DFT results

PdAg<sub>2</sub> (100) [Pnma] (11.5 Å film) was studied in r2SCAN meta-GGA, where its theoretical band gap equals 0.00 eV.
wolframite-type gallium orthotantalate (001) [P2/c] (12.4 Å film) was studied in SCAN+rVV10, where its theoretical band gap equals 3.44 eV. Experiment gives bulk GaTaO4 (P2/c) a band gap of 4.61 eV (powder, diffuse reflectance).